{"compound": "AlBAs2", "space_group": "No. 115", "method": "DFT (PBEsol)", "computed E_g^dir [eV]": 0.579}
{"compound": "1T-SnS2", "system": "(0001) plane strained biaxially by -1%", "method": "PET-MAD-S 1.6+D3(BJ) (machine-learned potential)", "volume [Å³ per atom]": 22.6}
{"compound": "layered LiCoO2", "space_group": "No. 166", "system": "(0001) plane strained biaxially by +1.5%", "method": "DFT (PBEsol)", "lattice constant a [Å]": 2.857, "lattice parameter c [Å]": 13.66, "crystallographic density D_x [g/cm³]": 5.047, "average nearest-neighbor distance [Å]": 1.964, "distance from cobalt to the closest atom in its first coordination shell [Å]": 1.919, "largest Co–ligand distance in the first coordination shell [Å]": 1.919, "experiment": "unstrained LiCoO2 (HT-LCO, layered, R-3m): a = 2.816, c = 14.08 Å; unstrained LiCoO2 (α-NaFeO2 type, R-3m): density = 5.2 g/cm³ (theoretical (fully dense) value)"}
{"compound": "CdZn2SeTe2", "space_group": "No. 119", "method": "DFT (PBEsol)", "remark": "doubtful", "low-frequency dielectric constant": 12.1}
{"compound": "HfNbCN", "space_group": "P3m1", "method": "MACE-MPA-0 (machine-learned potential)", "elastic constant C44 [GPa]": 128.6, "VRH Poisson's ratio": 0.259, "longitudinal acoustic velocity (polycrystalline average) [km/s]": 6.681, "isotropic aggregate V_S [km/s]": 3.810, "θ_D from the mean sound velocity [K]": 557.1}
{"compound": "Ga3P2Sb", "space_group": "No. 119", "method": "WC", "m_h* (harmonic average over directions) [m0]": 0.116}
{"compound": "B2NP", "space_group": "P3m1", "system": "at 4.5 GPa", "method": "revPBE", "volume [Å³ per atom]": 8.8}
{"compound": "ZrTaAl2", "space_group": "No. 123", "method": "r2SCAN meta-GGA", "volume [Å³ per atom]": 17.8}
{"compound": "RuIrGeV", "space_group": "No. 99", "method": "r2SCAN meta-GGA", "density of states N(E) averaged over approximately E_F ± 0.2 eV [states/eV per atom]": 0.767, "mean Fermi velocity ⟨v_F⟩ [10⁵ m/s]": 3.956, "polarization-averaged intraband plasma energy [eV]": 5.886, "in-plane Drude plasma frequency [eV]": 5.892, "bare c-axis plasma frequency ω_p,c [eV]": 5.872, "direction-averaged ρλ [10⁻¹⁶ Ω m²]": 7.734}
{"compound": "MgBe2N2", "space_group": "No. 164", "system": "+1% [0001] uniaxial strain, lateral dimensions fixed", "method": "DFT (PBEsol)", "computed E_g^dir [eV]": 4.752}
{"compound": "L12 ScAl3", "method": "DFT (PBEsol)", "density of states N(E) averaged over approximately E_F ± 0.4 eV [states/eV per atom]": 0.329, "isotropic shear modulus μ (Hill approximation) [GPa]": 75.42, "Hill-averaged Young's modulus [GPa]": 177.7, "elastic constant C11 [GPa]": 189.6, "elastic constant C12 [GPa]": 43.09, "elastic constant C44 [GPa]": 76.88, "experiment": "shear modulus = 68 GPa (L1_2, 298 K), Young's modulus = 166 GPa (L1_2, 298 K)"}
{"compound": "ordered NaI0.5Cl0.5", "space_group": "No. 123", "method": "DFT (PBEsol)", "bulk modulus B_0 [GPa]": 20}
{"compound": "CuAu-ordered GaAlAs2", "space_group": "P-4m2", "system": "-3.6% uniaxial strain along [001]", "method": "SevenNet-l3i5 (machine-learned potential)", "volume [Å³ per atom]": 23.5}
{"compound": "AlBN2", "space_group": "R3m", "system": "+0.5% uniaxial strain along [0001]", "method": "PBE0@PBE", "computed electronic band gap [eV]": 5.07}
{"compound": "NbPd2", "space_group": "No. 71", "method": "r2SCAN meta-GGA", "computed electronic band gap [eV]": 0.00}
{"compound": "rocksalt CaSe", "system": "(001) plane strained biaxially by -2%", "method": "PET-MAD-S 1.6 (machine-learned potential)", "volume [Å³ per atom]": 25.4}
{"compound": "AgAu3", "space_group": "No. 164", "method": "DFT (PBEsol)", "volume [Å³ per atom]": 16.9}
{"compound": "CdInAlO4", "space_group": "No. 160", "method": "DFT (PBEsol)", "m_h* (harmonic average over directions) [m0]": 2.627, "isotropic shear modulus μ (Hill approximation) [GPa]": 39.20, "Hill-averaged Young's modulus [GPa]": 108.8, "elastic constant C11 [GPa]": 218.3, "elastic constant C12 [GPa]": 120.5}
{"compound": "HfZrCSi", "space_group": "P4/mmm", "method": "r2SCAN meta-GGA", "remark": "without LO-TO splitting", "top zone-centre optical mode [1/cm]": 467}
{"compound": "zinc-blende GaP", "space_group": "F-43m", "method": "r²SCAN+SOC", "volume [Å³ per atom]": 20.3, "experiment": "volume = 20.24 Å³/atom (diffraction)"}
{"compound": "Cu2ScGaO4", "space_group": "No. 166", "system": "superlattice with 1/1 periodicity", "method": "DFT-LDA", "remark": "doubtful: it includes the strain energy of another functional's geometry", "formation energy from the elements [eV atom⁻¹]": -2.05}
{"compound": "mixed-valence perovskite CsAuCl3", "method": "DFT (PBEsol)", "m_h* (harmonic average over directions) [m0]": 0.197, "isotropic shear modulus μ (Hill approximation) [GPa]": 7.12, "Hill-averaged Young's modulus [GPa]": 18.71, "elastic constant C11 [GPa]": 29.83, "elastic constant C12 [GPa]": 18.58, "elastic constant C13 [GPa]": 4.98}
{"compound": "CaMgS2", "space_group": "No. 123", "method": "DFT (PBE)", "m_h* (harmonic average over directions) [m0]": 0.464, "mixing energy relative to CaS and MgS in the Fm-3m structure [meV/atom]": 74.16}
{"compound": "ordered Cs0.25K0.75I", "space_group": "No. 221", "method": "DFT (PBE)", "electron effective mass m* [m0]": 0.36}